DFT results

| Formula | Symmetry | Case | Theory | Result | experiment |
|---|---|---|---|---|---|
| Ge2SeS | Pmc21 | - | r²SCAN | computed bandgap 1.1 eV | Ge2SeS (alloy, Pnma): band gap 1.38 eV (polarised absorption and photoreflectance) |
| orthorhombic TiNbTa<sub>2</sub>Si<sub>8</sub> | C222 | 2/2 superlattice | PET-OMAD-S (machine-learned potential) | volume per atom 14 Å3/atom | - |